Calculated properties

formula  space group  system  theory  remark  result  observed
Nb5Si3  P63/mcm  Ni substituting for Si, 1 in 12  GGA-PBEsol  doubtful: the average over energy may be far from the value at the Fermi level itself, and can even change the other way  DOS within ~0.4 eV of EF 0.709 states/eV per atom  -
Ba2FeTaO6 (barium iron tantalum oxide)  P4/mmm, tetragonal  -  PBEsol+DMFT  not the ground state  largest paramagnetic-state d-shell local moment at long times 4.648 Bohr magnetons; max. d-shell μ_inst 4.683 Bohr magnetons  -
NbPtGe (niobium platinum germanide)  Pnma, orthorhombic  (001) facet, 11.2 Å thick layer  HSE  -  theoretical bandgap energy 0.0 eV  bulk NbPtGe (Pnma): band gap = 0 eV (metallic, no gap)
Ba2Au intermetallic  I4_1/amd, tetragonal  -  r²SCAN  -  DOS within ~0.4 eV of EF 0.879 states/eV per atom  -